Cs₂TlCl₅ [I4mm, no. 107], +0.75% uniaxial strain parallel to [110] by DFT-HSE06 => me* 0.72 m_e
CoSCl [C2/m, no. 12] by rVV10 => me* 0.64 m_e
InGaMgS₄ [R3m, no. 160] by DFT-PBEsol => me* 0.20 m_e
Ag₂HgBr₂I₂ [P1, no. 1] by optB88-vdW => me* 0.23 m_e
KMg₄Bi₃ [R-3m, no. 166] by TASK => me* 0.15 m_e
Ba₂Lu₂O₅ [Ima2, no. 46], biaxial ε∥ = +0.75%, (100) plane by DFT-PBEsol => me* 0.46 m_e
Bi₂Pb₂O₇ [Fd-3m, no. 227] by DFT-PBEsol => me* 2.42 m_e
C₃Br₅AuClN [P2₁/m, no. 11] by r²SCAN+D3(BJ) (remark: doubtful: the cell's symmetry or starting geometry may have kept it from a lower structure) => me* 1.23 m_e
K₄CuAgSbBi [Cm, no. 8], +1.5% uniaxial strain parallel to [001] by EV93 => me* 0.34 m_e
ordered ZnS₀.₅Se₀.₅ [R3m, no. 160], at p = 4.5 GPa by DFT-r2SCAN => me* 0.18 m_e
CsSnBiBr6 [P312] by DFT-PBEsol => me* 0.63 m_e
Ca₂NiPtO₆ [P-3m1, no. 164] by DFT-HSE06 => me* 1.13 m_e
K₂CaI₄ [I4/mmm, no. 139] by DFT-PBEsol => me* 0.44 m_e
Rb₃BiAs₆Se₁₂ [P-3, no. 147] by DFT-r2SCAN => me* 0.37 m_e
CuMn2InS4 [I-42m] by DFT-PBEsol (remark: doubtful) => me* 0.99 m_e
CaZn₂O₃ [I-4m2, no. 119] by WC => me* 0.26 m_e
zincblende cadmium selenide [F-43m, no. 216], uniaxial strain ∥ [111]: +2.25%, transverse dimensions constant by OFR2 => me* 0.07 m_e; vs measured: CdSe (F-43m): electron mass = 0.119 m_e (film, doped, 10.5 nm, 4.2 K, cyclotron resonance)
CdAuF₅ [P-1, no. 2] by DFT-PBEsol (remark: doubtful) => me* 3.00 m_e
MgHg₂Zn₃Te₆ [Pmm2, no. 25], at p = 3 GPa by DFT-r2SCAN => me* 0.10 m_e
Ag2CdSiS3Te [Pc] by DFT-PBEsol => me* 0.21 m_e
Sn₄GeS₄Se [R3m, no. 160] by N12 => me* 0.21 m_e
VNbO₅ [P4/nmm, no. 129] by DFT (LDA) (remark: doubtful: it relaxed to a cell whose proportions differ from the given one's by over 8%) => me* 1.43 m_e
ordered In₀.₄Ga₀.₆P [Imm2, no. 44], biaxial ε∥ = +1.6%, (100) plane by r²SCAN+D4 => me* 0.10 m_e
Sc₅AgSe₈ [I-4, no. 82] by mBJ => me* 1.01 m_e